First-principles data

Q: What does rev-vdW-DF2 give for monoclinic Nb2WSe6 [C2/m] (remark: doubtful: it includes the strain energy of another functional's geometry)?
A: The heat of formation is -0.69 eV/atom.

Task: estimate the MACE-MPA-0 (machine-learned potential) result for cubic titanium(IV) oxide [Fm-3m].
Answer: heat of formation -2.93 eV/atom
As measured, TiO2 (P42/mnm) has a formation enthalpy of -943.9 kJ/mol (298 K, CODATA review of thermochemical data).

Q: What does PET-OMat-S (machine-learned potential) give for cubic Li2PtIn [F-43m]?
A: The heat of formation is -0.59 eV/atom.

Task: estimate the r2SCAN result for orthorhombic LuNiAl2 [Cmcm].
Answer: heat of formation -0.69 eV/atom

Task: estimate the HSE06 result for monoclinic Na2LaYTe4 [P2/m].
Answer: heat of formation -1.58 eV/atom

Task: estimate the r2SCAN result for rhombohedral ordered CdS0.25Se0.5Te0.25 [R3m].
Answer: heat of formation -0.69 eV/atom

Q: What does PBEsol give for Ta2Nb3Ag [Cmmm]?
A: The heat of formation is 0.13 eV/atom.

Q: What does AM05 give for TaVS5 [P-1] (remark: doubtful: it includes the strain energy of another functional's geometry)?
A: The heat of formation is -0.80 eV/atom.

Q: What does r2SCAN give for monoclinic BaAg2PbSSe3 [Cm]?
A: The heat of formation is -0.75 eV/atom.

Task: estimate the SCAN result for TiGeO4 [Cmmm].
Answer: heat of formation -2.62 eV/atom

Q: What does PET-OMAD-S (machine-learned potential) give for CsCaBiBr6 [P-31m]?
A: The heat of formation is -1.51 eV/atom.

Q: What does SOGGA give for InGeS3 [C2/m] (remark: doubtful: it includes the strain energy of another functional's geometry)?
A: The heat of formation is -0.38 eV/atom.

Task: estimate the PET-OMat-S (machine-learned potential) result for trigonal ordered In0.25Ga0.375Al0.375Sb [P3m1].
Answer: heat of formation -0.12 eV/atom

Task: estimate the PET-MAD-S 1.6 (machine-learned potential) result for rhombohedral ordered Sc0.5Al0.5N [R-3m].
Answer: heat of formation -1.80 eV/atom

Q: What does WC give for cubic stannous selenide [Pm-3m]?
A: The heat of formation is -0.24 eV/atom.
As measured, SnSe (Pnma) has a formation enthalpy of -91 kJ/mol.

Task: estimate the PBEsol result for BaSn2Te3 [P-3m1].
Answer: heat of formation -0.74 eV/atom

Task: estimate the r2SCAN result for monoclinic Mg2PdAu3Zn10 [Cm].
Answer: heat of formation -0.24 eV/atom

Q: What does r2SCAN give for Sc2ZrTiCo4 [P4/mmm] (remark: doubtful)?
A: The heat of formation is -0.36 eV/atom.

Task: estimate the vdW-DF-cx result for rhombohedral MnIr2Al4 [R-3m].
Answer: heat of formation -0.70 eV/atom

Task: estimate the HSE06 result for tetragonal BeCd4Se5 [I-4].
Answer: heat of formation -0.77 eV/atom

Q: What does r2SCAN give for tetragonal TiIrRhIn [I-4m2]?
A: The heat of formation is -0.73 eV/atom.

Task: estimate the PBEsol result for orthorhombic RhNi6AgAl8 [Cmmm].
Answer: heat of formation -0.65 eV/atom

Task: estimate the rVV10 result for tetragonal LaAg2SbO2Se2 [P4mm] (remark: doubtful: it includes the strain energy of another functional's geometry).
Answer: heat of formation -1.34 eV/atom

Q: What does rev-vdW-DF2 give for CrTe5 [Cmcm] (remark: doubtful: it includes the strain energy of another functional's geometry)?
A: The heat of formation is 0.07 eV/atom.

Task: estimate the vdW-DF result for HfNbS2Te2 [P3m1] (remark: doubtful: it includes the strain energy of another functional's geometry).
Answer: heat of formation -1.00 eV/atom

Q: What does BLYP give for HgInGa4Se8 [P-42m] (remark: doubtful: it relaxed to a cell whose proportions differ from the given one's by over 8%)?
A: The heat of formation is -0.58 eV/atom.

Task: estimate the PET-MAD-S 1.6 (machine-learned potential) result for BaSrSnS4 [P21/m].
Answer: heat of formation -1.69 eV/atom

Q: What does PBEsol give for orthorhombic La2FeSn [Pnma]?
A: The heat of formation is -0.40 eV/atom.

Q: What does TPSS give for triclinic CaHfSiGeO7 [P1] (remark: doubtful: it includes the strain energy of another functional's geometry)?
A: The heat of formation is -2.83 eV/atom.

Q: What does r2SCAN+D3(BJ) give for orthorhombic C2H6Cl5SeTa [Cmc21]?
A: The heat of formation is -0.78 eV/atom.

Task: estimate the PBEsol result for orthorhombic PtAu4Cu3 [Pmmm].
Answer: heat of formation -0.04 eV/atom

Task: estimate the PET-OMat-S (machine-learned potential) result for trigonal Ir2Ni [P-3m1].
Answer: heat of formation 0.02 eV/atom